First-principles data

r2SCAN gives Sc substituting for Hf in Hf3Si (Pm-3n) (1 in 24) a substitutional energy of -0.07 eV.

HSEsol gives the (10-11) surface of MgHfO3 (R-3) (13.1 Å film) an electron affinity of 2.19 eV.

r2SCAN predicts that NbW2Rh3Al6 (Cmmm, No. 65) has an average bond length from W to its 12 closest atoms of 2.834 Å.

HSE06 gives chalcopyrite MgSiAs2 (I-42d) a computed largest spacing between adjacent energy levels near the Fermi level of 1.816 eV and a computed energy gap between occupied and unoccupied states of 1.816 eV. Experimentally, MgSiAs2 (I-42d) has a band gap of 1.83 eV.

PET-OMAD-S (machine-learned potential) predicts that a neutral Te-on-Rh antisite (4-fold site) in Rh2Te (P31m, No. 157) (27-atom simulation cell, Rh-rich chemical potentials) (remark: doubtful: a label or description may not fit the structure that was computed) has an E_f of 1.58 eV.

HSE06 predicts that La substituting for Sr in LiSrBO3 (P21/c) (1 in 4) has a computed largest spacing between adjacent energy levels near the Fermi level of 4.253 eV, a computed energy gap between occupied and unoccupied states of 1.491 eV, a net magnetic moment of the simulation cell (spin only) of 1 μB and a maximum site-projected spin moment of 0.175 μB. In the lab, LiSrBO3 (P21/c) shows an optical gap of 5.81 eV (powder, Gd-doped phosphor study, sol-gel, diffuse reflectance).

evGW0@r²SCAN gives Ge-site Rh (site 1 of 3) in triclinic CaGe2O5 (1 of 8 replaced) a computed largest spacing between adjacent energy levels near the Fermi level of 2.684 eV and a computed energy gap between occupied and unoccupied states of 2.684 eV.

GW (G₀W₀@r²SCAN) gives RbHS (P21/m) a computed energy band gap of 5.52 eV.

HSE06 predicts that the (110) surface of Ta3W2Ru (P4/mmm, No. 123) (t_film = 6.8 Å) has a workfunction of 4.77 eV.

SevenNet-0 (machine-learned potential) gives a neutral vacancy on the N sublattice (site 4 of 8) in InAl3N4 (Pm, No. 6) (32 atoms per supercell, pure elements as reference) an E_f of 2.86 eV.

PET-OMAD-S (machine-learned potential) gives NbVMoAl (Ama2, No. 40) a V/N of 15.2 A^3/atom.

r2SCAN gives Ba-site Eu in BaSrZn2 (R3m, No. 160) (1 of 7 replaced) (remark: doubtful: the cells may be in different spin or electronic states, so their differences needn't come from the stated change) a density of states N(E) averaged over approximately E_F ± 0.4 eV of 0.857 states/eV per atom, a spin polarization ratio near the Fermi energy of 11.06 % and a net magnetic moment of the simulation cell (spin only) of 7.659 μB.

PBEsol predicts that AuSnBi (R3, No. 146) has a V/N of 26.3 A^3/atom.

rev-vdW-DF2 gives the (001) surface of Ba2TaN3 (C2/c) (6.6 Å film) an ionization potential of 3.54 eV.

PBEsol gives Cu-site Ni (9-fold site) in KCu3Se2 (C2/m, No. 12) (1 of 18 replaced) a substitutional energy of 0.45 eV.

HSE06 gives Co-site Ni (11-fold site) in CaCo6As4 (P-6m2, No. 187) (1 of 18 replaced) (remark: doubtful: the cells may differ in a second way, such as a distortion that only some of them made, so their differences needn't come from the stated change) a density of states N(E) averaged over approximately E_F ± 0.4 eV of 0.389 states/eV per atom.

HSEsol+SOC predicts that the (100) surface of LuCu2Si2 (I4/mmm) (7.7 Å film) (remark: doubtful) has a density of states N(E) averaged over approximately E_F ± 0.2 eV of 0.327 states/eV per atom.

HSE06 gives a neutral vacancy on the O sublattice (next to 1 Hf, 1 Ti and 1 W) in Hf2WTiO8 (C2, No. 5) (36 atoms per supercell, pure elements as reference) (remark: doubtful: it includes the strain energy of another functional's geometry) an E_f of 5.14 eV.

PET-OMAD-S (machine-learned potential) predicts that a neutral Cd vacancy (site 1 of 3) in CdHgTe2 (Pm) (24-atom cell, from the pure elements) has an E_f of 2.22 eV.

r2SCAN predicts that Sc4Pt2AgZn (R-3m) has an a-axis lattice constant of 4.690 Å and a unit cell dimension c of 23.02 Å.

r²SCAN+rVV10 predicts that a neutral vacancy on the Bi sublattice (site 2 of 2) in FeCuBi2O6 (R3, No. 146) (calculated in a cell of 40 atoms) (remark: not the ground state) has a net magnetic moment of the simulation cell (spin only) of 15 μB and a maximum site-projected spin moment of 2.532 μB.

r2SCAN predicts that SrNiGe3 (I4mm) has a formation energy from the elements of -0.46 eV atom⁻¹.

LDA gives a sheet of La2GeI2 (P-3m1) (3 layers) an electron affinity of 4.78 eV.

HSE06 predicts that a neutral vacancy on the Nb sublattice (site 2 of 2) in Ti2Nb3CN4 (P-6m2, No. 187) (calculated in a cell of 40 atoms) has a density of states N(E) averaged over approximately E_F ± 0.4 eV of 0.291 states/eV per atom.